formula; space group; case; functional; remark; result; measured
NaSrCu2Sb2; #164; spin-orbit: if heavy; the bands' velocities (r2SCAN, with PBEsol's spin-orbit correction); -; bare plasma frequency from the r2SCAN functional, after any correction for spin-orbit effects 3.62 eV; -
TlInF6; P21/m; -; r²SCAN; -; net magnetization 0.00 Bohr magnetons per atom; -
Ti5Si3C; P63/mcm; (11-20) surface; r²SCAN; -; electron work function 4.64 eV; -
CuCo2P2N5; #36; -; r2SCAN+rVV10; -; net magnetization 0.00 Bohr magnetons per atom; -
Fe4AlSi3; #229; -; PBEsol; -; "phonon contribution to the resistivity at T = 300 K along the best-conducting axis 7.50 uOhm cm; ρ_max/ρ_min over crystal directions 1.00; ρph(77 K) from Ziman's resistivity formula 0.48 uOhm cm; relative temperature coefficient of the electron-phonon resistivity, d(ln ρ)/dT, at 300 K 0.424 % per K; electron momentum relaxation time at 300 K (Drude model) 31.7 fs; ħω_p (PBEsol) 4.54 eV"; -
ordered NaGa0.5Al0.5Sn2; #4; temperature: 900, bands: hse06, carriers: electrons, doping: 19; AMSET without the carriers' screening of phonons (r2SCAN's bands fitted to HSE06's, with spin-orbit coupling); -; "Fröhlich scattering fraction for electrons in the impurity-free crystal at 900 K 88 %; inverse electron lifetime due to polar phonons in the impurity-free crystal at 900 K 35.2 per ps; AMSET-predicted Seebeck coefficient α at 900 K for 10¹⁹ cm⁻³ electron doping -368 uV/K"; -
OsSiTe; #14; -; a fit to the RPA's screening (on r2SCAN's bands); -; screening wave vector 1.39 Å⁻¹; -
CoNiSi4; I41/amd; -; r²SCAN; -; incompressibility 190 GPa; -
Cu2HgSnTe4; I-42m; temperature: 300, bands: hse06; Boltzmann transport at a constant relaxation time (r2SCAN's bands fitted to HSE06's, with spin-orbit coupling); -; Seebeck coefficient S at 300 K and zero doping -176 uV/K; -
ErFe2B2C; I4/mmm; -; r²SCAN; 4f moments left out; net magnetization 0.00 Bohr magnetons per atom; -
chalcopyrite AgInTe2; -; -; r²SCAN; -; volume per atom 34.1 Å^3/atom; volume 33.02 Å³/atom (diffraction)
Ge2TeI2; #166; -; HSE06+D3; -; "calculated Eg^dir 1.52 eV; ρ 5.75 g cm⁻³; energy above the convex hull of competing phases 27 meV per atom"; -